Simulation summary

r²SCAN gives Ge7C in P-43m a lattice parameter a of 5.409 Å, a ρ of 5.462 g/cc, an average nearest-neighbor distance ⟨d_NN⟩ of 2.232 Å, a shortest Ge–X distance (X in the first shell) of 2.116 Å and a longest Ge–neighbour distance in the first coordination sphere of 2.427 Å.
HSE06 predicts that Al2AsSb in R3m (lattice parameters set to Ga2AsSb values) has a computed bandgap of 1.40 eV.
LDA predicts that L1₁-ordered CuPt (ε_[11-20] = -0.5%, uniaxial) has an atomic volume of 13.1 Å³ per atom.
rev-vdW-DF2 gives Ga5In3Se5S3 in P3m1 an atomic volume of 25.5 Å³ per atom.
HSE06 gives HfAl2PbO6 in Amm2 a strong-absorption edge at α = 10 × 10⁴ cm⁻¹ of 5.705 eV, a power reflection coefficient at 589 nm of 11.59 %, a RI at 589 nm of 2.032, an extinction coefficient at 589 nm of 0.000, a RI at 193 nm of 2.481 and an extinction coefficient at 193 nm of 0.625.
SOGGA11 gives BiZrPt16 in C2/m an atomic volume of 15.8 Å³ per atom.
r²SCAN+rVV10 gives V3MoS4Se4 in P3m1 (remark: doubtful) a ΔH_f of -0.88 eV atom⁻¹.
OFR2 predicts that WMnFeZn in F-43m has a computed bandgap of 0.00 eV.
PBEsol gives Sn2Ga3 in R-3m a computed bandgap of 0.00 eV.
GAM gives SnCd2Sr3Ge in Imm2 an electronic density of states near the Fermi level (within about 0.4 eV) of 0.632 states/eV per atom.
HSE06 gives wurtzite-derived Mg2PN3 (+2.4% (100) biaxial strain) an atomic volume of 11.1 Å³ per atom. Measurements on unstrained Mg2PN3 (Cmc21) find a volume of 10.87 Å³/atom (diffraction).
LAK gives Sn2Cd2STe3 in P4mm an electronic density of states near the Fermi level (within about 0.2 eV) of 0.240 states/eV per atom.